Calculated properties

[r2SCAN meta-GGA] LaGeAsO6 (space group P312): rigidity modulus = 71 GPa, Young modulus = 187 GPa
[DFT (PBE)] ZrGa3Al (space group P4/mmm): rigidity modulus = 44 GPa, Young modulus = 113 GPa
[r2SCAN+rVV10] KNaO (space group P4/nmm): rigidity modulus = 20 GPa, Young modulus = 53 GPa
[DFT (PBE)] orthorhombic yttrium nickelate perovskite: rigidity modulus = 71 GPa, Young modulus = 188 GPa
[r2SCAN meta-GGA] SrV2B6 (space group #71): rigidity modulus = 173 GPa, Young modulus = 403 GPa
[r2SCAN meta-GGA] Li3AlN2 (lithium aluminum nitride) (space group #72): rigidity modulus = 75 GPa, Young modulus = 178 GPa
[r2SCAN meta-GGA] Li5EuPbSn (space group #123): rigidity modulus = 25.3 GPa, Young modulus = 60 GPa
[r2SCAN+rVV10] Nb9O18I10 (space group #12), NM calculation: rigidity modulus = 13.6 GPa, Young modulus = 33.8 GPa
[r2SCAN meta-GGA] V7O3 (space group #12), NM calculation: rigidity modulus = 100 GPa, Young modulus = 264 GPa
[r2SCAN meta-GGA] Pa2Au2In (space group P4/mbm): rigidity modulus = 27 GPa, Young modulus = 74 GPa
[r2SCAN meta-GGA] ScCoGe (space group #62): rigidity modulus = 77 GPa, Young modulus = 196 GPa
[r2SCAN meta-GGA] Heusler Co2MnGa (space group #225): rigidity modulus = 102 GPa, Young modulus = 261 GPa
[r2SCAN meta-GGA] Au7B (space group #148), NM calculation: rigidity modulus = 17 GPa, Young modulus = 48 GPa
[r2SCAN meta-GGA] TaRu3C (space group Pm-3m): rigidity modulus = 157.9 GPa, Young modulus = 405 GPa
[r2SCAN+rVV10] BaTa2WSe6 (space group P6322): rigidity modulus = 35 GPa, Young modulus = 88 GPa
[DFT (PBE)] HfTaOs2 (space group #225): rigidity modulus = 34.7 GPa, Young modulus = 100 GPa
[r2SCAN meta-GGA] NiCu3 (space group #221): rigidity modulus = 58 GPa, Young modulus = 158 GPa
[r2SCAN meta-GGA] TaAuAl (space group #91): rigidity modulus = 87 GPa, Young modulus = 227 GPa
[r2SCAN meta-GGA] LaRh6Si4 (space group #187): rigidity modulus = 95 GPa, Young modulus = 248 GPa
[r2SCAN meta-GGA] B2 ScPt (space group #221): rigidity modulus = 43 GPa, Young modulus = 118 GPa
[r2SCAN+rVV10] HgSnPo (space group P4/nmm): rigidity modulus = 11.5 GPa, Young modulus = 30.2 GPa
[DFT (PBE)] MnB4 (space group P21/c): rigidity modulus = 240.8 GPa, Young modulus = 559 GPa
[r2SCAN meta-GGA] ReIrB2 (space group P-6m2): rigidity modulus = 172.8 GPa, Young modulus = 445 GPa
[r2SCAN meta-GGA] Y2NiPt (space group #38): rigidity modulus = 26 GPa, Young modulus = 72 GPa
[r2SCAN meta-GGA] U2ReIr (space group #25): rigidity modulus = 47.4 GPa, Young modulus = 129 GPa
[r2SCAN+U] Cr2O3 (chromium sesquioxide) (space group #167): rigidity modulus = 120 GPa, Young modulus = 308 GPa [lab value: shear modulus = 123.2 GPa (α-Al2O3 type (trigonal), single crystal, 293 K, Hill average, ultrasonic pulse), Young's modulus = 314 GPa (experimental value quoted through Pina et al.)]
[r2SCAN meta-GGA] BeCo2O4 (space group Fd-3m): rigidity modulus = 145.2 GPa, Young modulus = 364 GPa
[r2SCAN meta-GGA] Ni2Si (dinickel silicide) (space group #189), NM calculation: rigidity modulus = 79 GPa, Young modulus = 210 GPa [lab value: Ni2Si (Pnma): Young's modulus = 160.88 GPa]
[r2SCAN meta-GGA] NaPdPtZn3 (space group C2221): rigidity modulus = 24 GPa, Young modulus = 65 GPa
[r2SCAN meta-GGA] MnBe2 (space group Fd-3m): rigidity modulus = 156.3 GPa, Young modulus = 315 GPa
[r2SCAN+rVV10] YRhTe (space group #216): rigidity modulus = 50 GPa, Young modulus = 131 GPa
[r2SCAN meta-GGA] Ca2NiSi2 (space group #12): rigidity modulus = 23 GPa, Young modulus = 60 GPa